DFT results

1. Bi4O7 in P-1, -1.5% biaxial strain in the (100) plane: r2SCAN average volume per atom 15.3 Å³ per atom [lab value: unstrained Bi4O7 (P-1): volume 15.47 Å³/atom (diffraction)]
2. tetragonal CuNb<sub>2</sub>Sb<sub>3</sub> in P-4m2, uniaxially strained by -0.75% along [001]: HSE06 average volume per atom 19.5 Å³ per atom